{"formula": "CaMo2O4", "sg": "Fd-3m", "xc": "r2SCAN+U", "compression modulus [GPa]": 148}
{"formula": "CoFe3Si4", "sg": "R3", "xc": "DFT-r2SCAN", "compression modulus [GPa]": 224}
{"formula": "Bi4SSe5", "sg": "P2_1/m", "xc": "r2SCAN+rVV10", "compression modulus [GPa]": 30}
{"formula": "Hg3O12PbTi4", "sg": "R-3", "xc": "r2SCAN+rVV10", "compression modulus [GPa]": 170}
{"formula": "Co2FeSi", "sg": "Fm-3m", "xc": "DFT-r2SCAN", "compression modulus [GPa]": 227}
{"formula": "MoTc2C2", "sg": "P63/mmc", "xc": "DFT-r2SCAN", "compression modulus [GPa]": 360}
{"formula": "TiTaO3N", "sg": "P212121", "xc": "DFT-r2SCAN", "compression modulus [GPa]": 265}
{"formula": "BaO4Ru", "sg": "P2_1/c", "xc": "DFT-r2SCAN", "compression modulus [GPa]": 49}
{"formula": "K2MnO7V2", "sg": "P-42_1m", "xc": "r2SCAN+rVV10", "compression modulus [GPa]": 42}
{"formula": "HfNb3O6", "sg": "R-3", "xc": "DFT-r2SCAN", "compression modulus [GPa]": 152}
{"formula": "BIr3Sc", "sg": "Pm-3m", "xc": "r2SCAN+rVV10", "compression modulus [GPa]": 264}
{"formula": "Sr3SiO", "sg": "Pnma", "xc": "DFT-r2SCAN", "compression modulus [GPa]": 50}
{"formula": "Ge2SiI6", "sg": "R-3", "xc": "r2SCAN+rVV10", "compression modulus [GPa]": 18}
{"formula": "Ni6Sb5Sm3", "sg": "P-6", "xc": "DFT-r2SCAN", "compression modulus [GPa]": 102}
{"formula": "Co2PSi3", "sg": "P-4m2", "xc": "DFT-r2SCAN", "compression modulus [GPa]": 178}
{"formula": "CaHf2Sn4", "sg": "I4/mmm", "xc": "DFT-r2SCAN", "compression modulus [GPa]": 75}
{"formula": "Mo2TcU8V", "sg": "Imm2", "xc": "r2SCAN+rVV10", "compression modulus [GPa]": 195}
{"formula": "AcCsO4Si", "sg": "P2_12_12_1", "xc": "DFT-r2SCAN", "compression modulus [GPa]": 64}
{"formula": "Al2BiMo2O12Sm", "sg": "P2_1", "xc": "r2SCAN+U", "compression modulus [GPa]": 163}
{"formula": "Cu3O4Zn", "sg": "P-43n", "xc": "r2SCAN+U", "compression modulus [GPa]": 180}
{"formula": "Ta2W3Ge2Si8", "sg": "P4/nmm", "xc": "r2SCAN+rVV10", "compression modulus [GPa]": 212}
{"formula": "P4Si3", "sg": "C2/m", "xc": "DFT-r2SCAN", "compression modulus [GPa]": 28}
{"formula": "As9P2Rb3", "sg": "Pbcn", "xc": "r2SCAN+rVV10", "compression modulus [GPa]": 13}
{"formula": "CuRbS3Te", "sg": "Pbca", "xc": "r2SCAN+rVV10", "compression modulus [GPa]": 25}
{"formula": "Pt2S2Si", "sg": "Pbcn", "xc": "DFT-r2SCAN", "compression modulus [GPa]": 134}
{"formula": "BeTe2Zn", "sg": "I-42d", "xc": "r2SCAN+rVV10", "compression modulus [GPa]": 56}
{"formula": "Fe2Ni", "sg": "I4/mmm", "measured": "Fe2Ni (alloy, Fm-3m): bulk modulus 101.6 GPa (298 K, adiabatic)", "xc": "DFT-r2SCAN", "compression modulus [GPa]": 181}
{"formula": "C4HfMo2Ta", "sg": "R-3m", "xc": "DFT-r2SCAN", "compression modulus [GPa]": 319}
{"formula": "As2Mg2Zn", "sg": "I4_1/acd", "xc": "DFT-r2SCAN", "compression modulus [GPa]": 57}
{"formula": "Ba2HgSi", "sg": "Fm-3m", "xc": "DFT-r2SCAN", "compression modulus [GPa]": 32}
{"formula": "InWN2", "sg": "P-6m2", "xc": "DFT-PBEsol", "compression modulus [GPa]": 162}
{"formula": "Sr4Cu2O7", "sg": "P21/c", "xc": "r2SCAN+U", "compression modulus [GPa]": 105}